[GGA-PBEsol] TbTiSi [P4/nmm, #129]: cell length a = 3.974 angstrom, c = 7.465 angstrom, density ρ = 6.618 g/cm³, nearest-neighbor distance averaged over all atoms = 2.750 angstrom, minimum distance between any two atoms = 2.658 angstrom [experiment: a = 4.024, c = 7.574 Å (diffraction)]
[DFT-LDA] Mg2ScSn3 [Cmmm, #65], (100) slab, 6.7 Å slab (remark: doubtful: it includes the strain energy of another functional's geometry): specific surface energy = 0.86 J/m²
[GGA-PBEsol] MnAl5 [P6322], (10-10) surface, 8.2 Å film (remark: doubtful): near-Fermi-level density of states (DOS, window half-width ≈ 0.2 eV) = 0.623 states/eV per atom
[PBEsol+D3] LiF [I4/mmm, #139], neutral V(F) center, -1.6% biaxial strain in the (001) plane, 32-atom supercell: total magnetization of the cell = 1 μ_B, max. atomic spin moment m_s = 0.116 μ_B
[HSE] SrMg6Au4 [P-6m2, #187], neutral Mg(Au) center (9-fold site), 33-atom supercell, referenced to the pure elements (remark: doubtful: it includes the strain energy of another functional's geometry): ΔE_f = 2.52 eV
[r2SCAN+SOC] Hf3Zr3RuS [P1, #1]: near-Fermi-level density of states (DOS, window half-width ≈ 0.4 eV) = 0.624 states/eV per atom
[HISS] Rh4Co5 [I4/mmm], (100) surface, 7.7 Å film: computed energy gap = 0.00 eV
[r2SCAN+D3(BJ)] Hf2TaS5Te [P3m1, #156], Se(S) center (site 4 of 5), 1 out of 20: near-Fermi-level density of states (DOS, window half-width ≈ 0.4 eV) = 0.322 states/eV per atom
[GGA-PBEsol] MnGa3 [P42/mnm, #136], (100) slab, 9.2 Å slab (remark: doubtful): specific surface energy = 1.64 J/m²
[HSE12s] TiSiC2 [P-4m2, #115], (100) slab, 14.3 Å slab: computed energy gap = 1.14 eV
[HSE] Pb3Sn2Se5 [R-3m, #166], (11-20) slab, 4.3 Å slab: computed E_g (direct) = 1.867 eV
[r²SCAN] Mg3Ge2 [P43212, #96]: computed energy gap = 0.00 eV
[rev-vdW-DF2] B4PAsSb2 [Pmm2, #25], Si(As) center, 1 out of 8 (remark: doubtful: it includes the strain energy of another functional's geometry): substitutional energy = 0.13 eV
[r2SCAN+SOC] SrRuGe3 [I4mm, #107], Os(Ru) center, 1 out of 5: near-Fermi-level density of states (DOS, window half-width ≈ 0.4 eV) = 0.512 states/eV per atom
[WC] Tl4PbTe3 [I4/mcm, #140], Cl(Te) center (8-fold site), 1 out of 12 (remark: doubtful): substitutional energy = -0.92 eV
[r²SCAN] MgCdAgInS4 [Cm, #8]: incompressibility = 57 GPa